Within r2SCAN+U, LaCu2O4 (space group Ima2) is found to have an average volume per atom of 13.2 Å³/atom.
Within r2SCAN+rVV10, Ga5Ta2Ti2Sb3 (space group #3) is found to have an average volume per atom of 17.7 Å³/atom.
Within HSEsol, AlGa2As3 (space group #36) is found to have an average volume per atom of 22.4 Å³/atom.
Ir5In3S12 (space group #15) (nonmagnetic calculation) was studied in r2SCAN+rVV10, where its average volume per atom equals 19.5 Å³/atom.
RbCs3SiTe4 (space group #218) (nonmagnetic calculation) was studied in r2SCAN+rVV10, where its average volume per atom equals 46.3 Å³/atom.
When Sc2O3 (Ia-3) is measured, the volume is 11.80 Å³/atom (diffraction). Within r2SCAN0, Sc2O3 (space group #12) is found to have an average volume per atom of 11.9 Å³/atom.
Within r2SCAN+rVV10, Bi2BaCsO6 (space group #225) is found to have an average volume per atom of 16.0 Å³/atom.
When VFeO4 (Cmcm) is measured, the volume is 11.86 Å³/atom (diffraction). VFeO4-IV was studied in r2SCAN+U, where its average volume per atom equals 9.9 Å³/atom.
CoMg2H6 (space group #225) was studied in r2SCAN meta-GGA, where its average volume per atom equals 7.1 Å³/atom.
When RuB2 (Pmmn) is measured, the volume is 8.97 Å³/atom (diffraction). RuB2 (space group #166) was studied in vdW-DF3-opt2, where its average volume per atom equals 8.9 Å³/atom.
Within r2SCAN+rVV10, Sn5Cd2O9Te2 (space group #1) is found to have an average volume per atom of 18.2 Å³/atom.
Within r2SCAN+U, Cu2Pd3O8 (space group Cmmm) is found to have an average volume per atom of 10.9 Å³/atom.
NiCoP6 (space group #12) was studied in r2SCAN meta-GGA, where its average volume per atom equals 14.5 Å³/atom.
Nb2V5Cd7 (space group P4/mmm) was studied in r2SCAN meta-GGA, where its average volume per atom equals 17.9 Å³/atom.
Within r2SCAN meta-GGA, BiMg23Sr6 (space group #225) is found to have an average volume per atom of 28.4 Å³/atom.
Within r2SCAN+rVV10, MgGe3Te4 (space group #160) is found to have an average volume per atom of 26.7 Å³/atom.